{"formula": "rubidium niobium bismuth antimonide Rb7NbBi2Sb2", "sg": "#4", "xc": "r2SCANh", "average volume per atom [Å³/atom]": 44.2}
{"formula": "Bi5Ga2O5F6", "sg": "P4/mmm", "xc": "r2SCAN", "average volume per atom [Å³/atom]": 15.4}
{"formula": "Ba3Ta2Nb4Si4O26", "sg": "#8", "xc": "r2SCAN", "bulk elastic modulus [GPa]": 97}
{"formula": "nickel scandium nitride NiSc6N4", "sg": "#139", "xc": "r2SCAN", "magnetic moment per atom [μB per atom]": 0.00}
{"formula": "Li2Cu5S5", "sg": "C2", "case": "(11-2) surface", "xc": "r2SCAN", "γ_surf [J m⁻²]": 0.42}
{"formula": "barium tin fluoride BaSn2F3", "sg": "#129", "xc": "a learned potential, on a structure that the potential relaxed and DFT didn't", "V_MLIP (MLIP-relaxed geometry, not DFT-relaxed) [Å³/atom]": 21.37, "MLIP formation energy (MLIP-relaxed structure, no DFT relaxation) [eV per atom]": -2.505, "MLIP energy above competing phases (MLIP-relaxed structure, no DFT relaxation) [meV/atom]": 206}
{"formula": "Zn4H2SCl4", "sg": "#36", "xc": "r2SCAN", "shear modulus G [GPa]": 11, "Young's modulus (Y) [GPa]": 29}
{"formula": "vanadium boride VB4", "sg": "#71", "xc": "r2SCAN", "E_form [eV per atom]": -0.32}
{"formula": "cobalt sulfide CoS", "sg": "#160", "experimental value": "CoS (P63/mmc): density 5.95 g/cm³, cohesive energy 805 kJ/mol, or 4.17 eV per atom (heats of formation)", "xc": "r2SCAN", "density [g/cm3]": 5.74, "ΔE vs. competing phases [meV/atom]": 142, "cohesive energy of the solid [eV per atom]": 4.21, "D(E_F) [per eV per atom]": 0.36}
{"formula": "nickel palladium silicide NiPd3Si4", "sg": "#11", "xc": "r2SCAN with the coupling to phonons", "electronic specific heat coefficient γ calculated with r2SCAN [mJ/(mol K²)]": 6.65}
{"formula": "ordered SnTe0.25Se0.75", "sg": "#6", "xc": "r2SCAN+rVV10", "average volume per atom [Å³/atom]": 28.6}
{"formula": "triclinic IrTe2", "sg": "P-1", "experimental value": "IrTe2 (P-3m1): plasma energy 4.84 eV (roughly, in the basal plane, at 300 K, by optical reflectance, on a single crystal)", "xc": "r2SCAN+rVV10, from the Fermi surface", "directionally averaged Drude plasma energy [eV]": 3.30}
{"formula": "Bi4Sb2Te3", "sg": "#164", "xc": "r2SCAN+D4", "average volume per atom [Å³/atom]": 33.7}
{"formula": "C15 ZrV2", "sg": "#227", "case": "no spin", "experimental value": "ZrV2 (Fd-3m): density 6.4 g/cm³", "xc": "r2SCAN", "density [g/cm3]": 6.51, "cohesive energy of the solid [eV per atom]": 4.90, "D(E_F) [per eV per atom]": 1.991}
{"formula": "CaMnNH", "sg": "P21/m", "xc": "HSE06", "computed band gap [eV]": 1.50}
{"formula": "potassium barium oxide KBa3O2", "sg": "#59", "xc": "r2SCAN", "minimum plasma frequency over polarization directions [eV]": 1.81, "intermediate principal plasma energy normalized to the largest": 0.61, "solar absorptance of a flat surface [%]": 56, "T_vis (daylight, 10 nm thick film) [%]": 87, "localized surface plasmon resonance quality factor −ε_1/ε_2 at 633 nm": 0.62, "reflectance R at λ = 633 nm [%]": 42}